First-principles data

Ge4 Mo1 Ti1, (110)-oriented slab, ~8 Å thick, indexed on the ordered crystal's axes, outermost Ge replaced by Al; PBEsol; work function 4.2 eV
CoPt3Ni3, (010) film, about 7 Å thick (on the ordered crystal's own axes), with Pd for the outermost Pt; r²SCAN; net magnetic moment 0.8 μB per atom
Al2 Se1 Si1 in I-42d; MACE-MPA-0 (machine-learned potential); shear modulus (Hill average) 25.12 GPa; Young's modulus (Hill average) 67.54 GPa; elastic constant C11 92.11 GPa; elastic constant C12 64.06 GPa; elastic constant C13 59.23 GPa; elastic constant C33 101.9 GPa
F6 Ga1 Li1 Tl2 in P-3m1; PBEsol; volume 15 Å³ per atom
CoRhPtAl4 in C2/m; LDA (remark: doubtful: it includes the strain energy of another functional's geometry); energy of mixing from Co2PtAl4 and Rh2PtAl4 in the R-3m structure 7.180 meV/atom
CdSnO2 in Pm, neutral O vacancy (site 6 of 6), 24-atom cell, from the pure elements; HSE06 (remark: doubtful: it includes the strain energy of another functional's geometry); formation energy 2.8 eV
Pb3Sn3SeTe5 in P2/m, (110) surface, 3.9 Å film; MS2; calculated band gap 0.0 eV
Ge3 Hf1 N8 Si2 in C2/m; r²SCAN; calculated widest gap near the Fermi level 1.540 eV; calculated gap between filled and empty levels 1.540 eV
Mg2NiGa8 in Cmmm; r²SCAN; density of states within about 0.4 eV of the Fermi level 0.335 states/eV per atom
Cd1 Na2 O4 Sn1 in P2/m, point defect N_O (next to 1 Cd, 3 Na and 2 Sn), sublattice concentration 1/16; PBEsol; net spin moment of the cell 1 μB; largest spin moment on one atom 0.491 μB
Pu1 Ru1(110) slab in Pm-3m, film 4.7 angstroms in thickness; PBEsol (remark: doubtful); density of states within about 0.2 eV of the Fermi level 2.890 states/eV per atom; spin polarisation near the Fermi level 71.81 %; largest spin moment on one atom 4.893 μB
L12 TaCo3 in Pm-3m, Sb substituting for Ta, 12.5% Sb; PBEsol; density of states within about 0.4 eV of the Fermi level 1.128 states/eV per atom
Au1 In8 La2 in P4/mmm, point defect Pt_Au, sublattice concentration 1/4; OFR2; density of states within about 0.4 eV of the Fermi level 0.450 states/eV per atom
Sc2MnNiO6 in P21/c, neutral Mn vacancy, 40-atom cell; PBEsol+DMFT (remark: not the ground state); largest lasting moment of a d shell in the paramagnet 2.946 μB; largest instantaneous moment of a d shell 3.154 μB
Al5 As2 Sb4 Si1 in Cm, widely separated impurity pair; r²SCAN (remark: doubtful: the reference from which the result counts may be unsound); interaction energy of the pair (negative for attraction) -0.081 eV
Au2 Cu3 In1 Sn6 in Cm, point defect V_Sn (q = 0) (next to 4 Au and 2 Cu), 36 atoms per supercell, pure elements as reference; r²SCAN; formation energy 0.8 eV
As2 Pd7 Zr1 in I4/mmm; r²SCAN; density of states within about 0.4 eV of the Fermi level 0.414 states/eV per atom
C1 Cd1 N2 in R-3m, point defect Ti_Cd, sublattice concentration 1/16; HSE06; lattice constant a 3.553 Å; lattice constant c 14.51 Å; mean distance from the doped site to its 6 nearest neighbours 2.269 Å; change in volume per atom -0.858 %
Br2 Hg5 O4 in Ibam, point defect Br_Hg (q = 0) (site 3 of 3), 44 atoms per supercell; HISS; calculated widest gap near the Fermi level 1.187 eV; calculated gap between filled and empty levels 1.187 eV; net spin moment of the cell 1 μB; largest spin moment on one atom 0.313 μB
mcbirneyite (Cu3V2O8), point defect Bi_Cu (4-fold site), sublattice concentration 1/6; r²SCAN+rVV10; calculated widest gap near the Fermi level 0.745 eV; calculated gap between filled and empty levels 0.000 eV [experiment: undoped Cu3V2O8 (P-1): band gap 2.18 eV (powder, diffuse reflectance)]
Rh5 Zn1 in P4/mmm; SevenNet-0 (machine-learned potential); formation energy -0.1 eV per atom
Cu1 Ni1 in P63/mmc, point defect V_Ni (q = 0), 36-atom simulation cell, Cu-rich chemical potentials; r²SCAN; formation energy 1.4 eV
In8 S2 Se3 Te3 in Pm, point defect Ga_In (site 7 of 8), sublattice concentration 1/16; SOGGA11 (remark: doubtful: it includes the strain energy of another functional's geometry); substitution energy 0.1 eV
Fe1 Ga1 Mn1 Ni1(110) slab in F-43m, film 4.0 angstroms in thickness; PBEsol; mean distance to the nearest neighbour 2.441 Å; distance between the film's outermost nuclei 2.756 Å; shortest distance between two atoms 2.415 Å
Cu1 Ge1 Zr1(001) slab in Pnma, film 3.7 angstroms in thickness; HSE06; work function 3.4 eV
PuIr2 in Fd-3m, neutral Pu vacancy, 24-atom cell; BEEF-vdW; density of states within about 0.4 eV of the Fermi level 2.013 states/eV per atom; spin polarisation near the Fermi level 76.31 %; net spin moment of the cell 31.96 μB; largest spin moment on one atom 5.051 μB
O6 Rh1 Sr3 Y1 in R-3c, point defect Ca_Y, sublattice concentration 1/4; PBEsol; lattice constant a 9.682 Å; lattice constant c 11.28 Å; mean distance from the doped site to its 6 nearest neighbours 2.314 Å; change in volume per atom -0.098 %
Au2 Mg1 Y1(10-10) slab in P63/mmc, film 12.0 angstroms in thickness; LDA (remark: doubtful); density of states within about 0.2 eV of the Fermi level 0.569 states/eV per atom
Cu1 Rh2 in P-3m1, point defect Zn_Cu, sublattice concentration 1/9; r²SCAN; lattice constant a 2.667 Å; lattice constant c 6.426 Å; mean distance from the doped site to its 12 nearest neighbours 2.656 Å; change in volume per atom 0.385 %
In3 S2 Se2 in R3m, point defect P_S (site 1 of 2), sublattice concentration 1/8; r²SCAN+D3(BJ)-ATM+SOC (remark: doubtful: it includes the strain energy of another functional's geometry); substitution energy 0.5 eV
Y6Zn5Al in Cmmm; r²SCAN; lattice constant a 5.045 Å; lattice constant b 15.16 Å; lattice constant c 7.162 Å; density 5.380 g/cm³; mean distance to the nearest neighbour 3.079 Å; shortest distance between two atoms 3.062 Å
N3 Ru1 Ta2(10-10) slab in P-62m, film 17.7 angstroms in thickness; PET-OMAD-S (machine-learned potential); surface energy 3.1 J/m²